Task: estimate the PBEsol result for Y₆GeTe₃Se₂ (C2/m).
Answer: volume 25.9 Å³ per atom

Task: estimate the r2SCAN result for a neutral Te vacancy in PtGeTe (P213) (24-atom cell).
Answer: mean outward shift of the defect site's first shell of neighbours 0.070 Å and largest shift of a host atom 0.171 Å

Task: estimate the HSE06 result for a substitutional manganese impurity at the magnesium site in zinc blende magnesium selenide (F4̄3m) (site fraction 1/27).
Answer: computed widest gap near the Fermi level 3.372 eV, computed gap between filled and empty levels 3.372 eV, net spin moment of the cell 5 μB and largest spin moment on one atom 4.563 μB
As measured, undoped MgSe (zincblende, F-43m) has a band gap of 4.0 eV.

Task: estimate the PBEsol result for Fe₄Ni (R3̄m) (remark: doubtful).
Answer: lowest optical phonon at the zone centre (negative if imaginary) 104.4 cm⁻¹

Q: What does r2SCAN give for a (1 1 0)-oriented surface of germanium telluride (P4/m) (thickness t = 13.8 Å) (remark: doubtful: the gap is so narrow that the bands may be crossed or inverted)?
A: The computed smallest direct gap is 0.128 eV.

Q: What does PBEsol give for a substitutional manganese impurity at the antimony site (6-fold site) in Sb₄Te₃ (R3̄m) (site fraction 1/28) (remark: doubtful: the moment doesn't fit the electron count, so bands are partly filled on this k-mesh)?
A: The net spin moment of the cell is 4.415 μB and the largest spin moment on one atom is 4.109 μB.

Task: estimate the v2-sregTM result for a neutral aluminum monovacancy in GaAlS₃ (Cmc2₁) (30-atom host supercell) (remark: doubtful: the moment doesn't fit the electron count, so bands are partly filled on this k-mesh).
Answer: net spin moment of the cell 2.87 μB and largest spin moment on one atom 0.388 μB

Q: What does r2SCAN give for AgSnBi (I4mm) (remark: doubtful)?
A: The mean Fermi velocity is 8.335 10⁵ m/s.

Task: estimate the HSE06 result for a neutral zirconium monovacancy (site 1 of 2) in Hf₄Zr₃C₇ (R3̄m) (42 atoms per supercell, pure elements as reference) (remark: doubtful: it includes the strain energy of another functional's geometry).
Answer: formation energy 10.92 eV

Task: estimate the WC result for an atomically thin sheet of zirconium diselenide (R3̄m) (4 layers thick).
Answer: computed band gap 0.28 eV
Measurements on ZrSe2 (P-3m1) find a band gap of 1.1 eV (film, doped, 1 layer, 300 K, ARPES).

Task: estimate the PBEsol result for a (1 1 0)-oriented surface of BaCuBi (I4₁md) (thickness t = 5.0 Å).
Answer: surface energy 0.57 J/m²

Q: What does MACE-MPA-0 (machine-learned potential) give for Rb5KAsBi (P3m1)?
A: The volume is 47.5 Å³ per atom.

Q: What does HSE06 give for Cs₂MgCrH₆ (P3̄m1)?
A: The computed gap between filled and empty levels is 2.120 eV and the largest spin moment on one atom is 1.987 μB.

Task: estimate the HSE06 result for a neutral lead monovacancy (site 1 of 2) in SrPb₂Ti₃O₉ (Pm) (30 atoms per supercell, pure elements as reference) (remark: doubtful: it includes the strain energy of another functional's geometry).
Answer: formation energy 4.31 eV

Q: What does r2SCAN give for In₄AlGaAs₂Sb₄ (C222)?
A: The mean distance from Ga to its 6 nearest neighbours is 2.939 Å.

Task: estimate the r2SCAN result for a substitutional silicon impurity at the zinc site in ilmenite-type zinc metagermanate (R3̄) (site fraction 1/8).
Answer: substitution energy 2.71 eV

Task: estimate the r2SCAN result for a substitutional nitrogen impurity at the oxygen site (6-fold site) in antiferrodistortive strontium titanate (N doping level: 16.7%).
Answer: net spin moment of the cell 1 μB

Task: estimate the r2SCAN result for Y₂PdAuAl₄ (Pm).
Answer: computed band gap 0.00 eV

Q: What does PET-OMat-S (machine-learned potential) give for neutral rhodium on the aluminum site (8-fold site) in Rh₃CoAl₄ (P4/mmm) (32 atoms per supercell, pure elements as reference)?
A: The formation energy is 3.02 eV.

Q: What does HISS give for lutetium orthovanadate (P2/c)?
A: The computed band gap is 4.00 eV.
In the lab, LuVO4 (I41/amd) shows a band gap of 3.79 eV (normal-incidence reflectance maximum).

Q: What does HISS give for the (11-20) surface of CuO2Br (R-3m) (6.3 Å film)?
A: The magnetic moment is 0.25 μB per atom.

Q: What does r2SCAN give for a (112̄0)-oriented surface of V₂RhC (P6₃/mmc) (thickness t = 7.1 Å)?
A: The mean distance to the nearest neighbour is 2.101 Å, the distance between the film's outermost nuclei is 5.965 Å and the shortest distance between two atoms is 1.939 Å.

Q: What does PBEsol give for Fe₄PdNi₅ (Pmmm)?
A: The magnetic moment is 1.42 μB per atom.

Q: What does LDA give for a substitutional gallium impurity at the silicon site (next to 10 Ni) in CoNi₇Si₂Ge₂ (Pm) (site fraction 1/4) (remark: doubtful: it includes the strain energy of another functional's geometry)?
A: The substitution energy is 0.58 eV.